Computed values

Au3GaBi2 (space group I4/mmm) (on the lattice of Au3SnBi2) was studied in DFT (r2SCAN) (remark: doubtful), where its density of states within about 0.2 eV of the Fermi level equals 0.439 states/eV per atom.
Within hybrid DFT (HSE06), RbBrCl2 (space group R-3m) is found to have a bulk modulus of 10 GPa.
Within DFT-PBEsol, AgSn2Sb (space group R3m) (remark: without LO-TO splitting) is found to have a top optical phonon of 137 cm⁻¹.
Within RPA@r2SCAN, LiYSSe (space group R3m) is found to have an energy of formation of -2.08 eV per atom.
Within rev-vdW-DF2, SnS (space group Cmc21) (-1.5% biaxial strain in the (001) plane) is found to have a calculated band gap of 0.68 eV. When unstrained SnS (orthorhombic layered, Pnma) is measured, the band gap is 1.15 eV (80 K, optical absorption).
InGa3P2As2 (space group Cm) was studied in DFT-PBEsol, where its volume equals 22.6 Å³ per atom.
Within vdW-DF-cx, WC-type VN (space group P-6m2) is found to have a density of states within about 0.4 eV of the Fermi level of 0.229 states/eV per atom.
Within DFT (LDA), Nb11Os (space group Immm) is found to have a density of states within about 0.4 eV of the Fermi level of 1.119 states/eV per atom.
Within DFT (r2SCAN), GeSi9 (space group Imm2) is found to have a bulk modulus of 95 GPa.
Within DFT (r2SCAN), BaPdCuGa (space group R3m) (+3% biaxial strain in the (0001) plane) is found to have a lowest optical phonon at the zone centre (negative if imaginary) of 43.04 cm⁻¹.
Y2AlSi2 (space group Immm) (+1% biaxial strain in the (001) plane) was studied in hybrid DFT (HSE06), where its density of states within about 0.2 eV of the Fermi level equals 0.394 states/eV per atom, its energy relative to the unstrained cell equals 2.169 meV/atom and its mean in-plane stress, positive in tension equals 1.642 GPa.
SnSi3 (space group P3m1) was studied in TASK (remark: doubtful: so small a gap may close between the k-points), where its calculated band gap equals 0.08 eV.
Zr4LiAg (space group P4/mmm) was studied in hybrid DFT (HSE06), where its volume equals 21.5 Å³ per atom.
La3In2Ga (space group P-3m1) was studied in optPBE-vdW, where its volume equals 29.9 Å³ per atom.
Within DFT-PBEsol, Ag3SO4F (space group P-43m) (at 8 GPa) is found to have a lowest optical phonon at the zone centre (negative if imaginary) of -39.18 cm⁻¹.
Within DFT (r2SCAN), MoSi2-type Ti2Pd (space group I4/mmm) (-0.75% uniaxial strain along [100]) is found to have a density of states within about 0.2 eV of the Fermi level of 0.589 states/eV per atom, a mean Fermi velocity of 4.403 10⁵ m/s, an energy relative to the unstrained cell of 0.471 meV/atom and a uniaxial stress, positive in tension of -1.193 GPa.